First-principles data

* MgO2 (magnesium peroxide) (Pa-3), -3% biaxial strain in the (001) plane, other dimensions held: GW (G0W0 from HSE06) calculated energy gap 8.68 eV [expt.: MgO2 (Pa-3): optical gap 4.41 eV (nanostructure, UV-Vis absorption)]
* As4Rh4SSe3 (R3): LDA (remark: doubtful: it includes the strain energy of another functional's geometry) mixing energy relative to RhAsS and RhAsSe in the P213 structure 9.125 meV/atom